Compound; Symmetry; Case; Functional; Remark; Result; measured
LaLu3O6; Pmn21; +2% biaxial strain in the (100) plane, other dimensions held; DFT (PBEsol); doubtful: two programs disagree under PBEsol; elastic strain energy 10.37 meV/atom; -
Mg3Zn2S5; I-4m2, No. 119; -; r2SCAN meta-GGA; without LO-TO splitting; highest phonon wavenumber at q = 0 (without LO–TO splitting) 427 cm-1; -
CoCu; P63/mmc; -; DFT-LDA; -; calculated band gap 0.00 eV; -
Cs3RbPd2Te3Se; P1; -; DFT-LDA; doubtful: it includes the strain energy of another functional's geometry; formation energy referenced to the C2 phases of Cs3RbPd2Te4 and Cs3RbPd2Se4 7.611 meV/atom; -
tetragonal tungsten trioxide; P4/nmm, No. 129; -; HSE06 hybrid DFT; -; mean atomic volume 13.9 Å³ per atom; volume = 13.83 Å³/atom (diffraction)
Ca2AlO4; I4/mmm, No. 139; -; r2SCAN+D3(BJ); -; calculated band gap 0.00 eV; -
RuPb2; I4/mcm, No. 140; fixed RuSn2 cell; DFT-LDA; -; "density of states within about 0.4 eV of the Fermi energy 0.723 states/eV per atom; maximum zone-centre phonon frequency ω_max of the modelled cell 238.6 cm-1"; -
ZrIr2Zn; P4/mmm; +1.5% biaxial strain in the (110) plane; PET-OMat-S (machine-learned potential); -; "elastic strain energy 8.209 meV/atom; mean in-plane normal stress in the tension-positive convention 5.459 GPa"; -
rhenium nitride tetrachloride; I4, No. 79; at 4 GPa; r2SCAN+rVV10; without LO-TO splitting; highest phonon wavenumber at q = 0 (without LO–TO splitting) 1032 cm-1; -
PbSnTeSe; P21/m, No. 11; -; HISS+SOC; -; calculated direct gap Eg,dir 0.627 eV; -
RuGa3; P42/mnm, No. 136; -; HSE06 hybrid DFT; -; mean atomic volume 17.5 Å³ per atom; volume = 17.56 Å³/atom (diffraction)
zinc silicate phase III; -; under biaxial strain of -1% in the (010) plane; DFT-LDA; -; calculated direct gap Eg,dir 2.727 eV; unstrained Zn2SiO4 (willemite, R-3): band gap = 5.4 eV